Simulation summary

palladium thiophosphate in No. 164, (0001) in-plane biaxial strain of -1% by PBE+D3(BJ) -> a-axis lattice constant 6.722 Å, c 7.312 Å, crystal density 3.701 g/cm3, average nearest-neighbor distance 2.111 Å, d_min(P–first shell) 1.915 Å, longest center-to-vertex distance in the P coordination polyhedron 2.124 Å; vs experimental value: unstrained Pd3P2S8 (trigonal, P-3m1): a = 6.836, c = 7.239 Å (single crystal)
Fe in Fm-3m, +4.5% biaxial strain in the (110) plane by DFT (PBE) (remark: doubtful) -> cell volume per atom 12.1 Å³ per atom; vs experimental value: unstrained Fe (Fm-3m): volume = 11.58 Å³/atom (diffraction)
InLiO in No. 123, at a pressure of 2.5 GPa by PW91 -> DOS near E_F (about ±0.2 eV) 0.155 states/eV per atom, Fermi velocity averaged over the Fermi surface 7.695 10⁵ m/s
ordered Ba₀.₅Ca₀.₅TiO₃ in No. 225, (110) in-plane biaxial strain of +2% by PET-OMAD-S (machine-learned potential) -> E_strain 10.30 meV/atom, average in-plane normal stress (+ tensile, − compressive) 6.684 GPa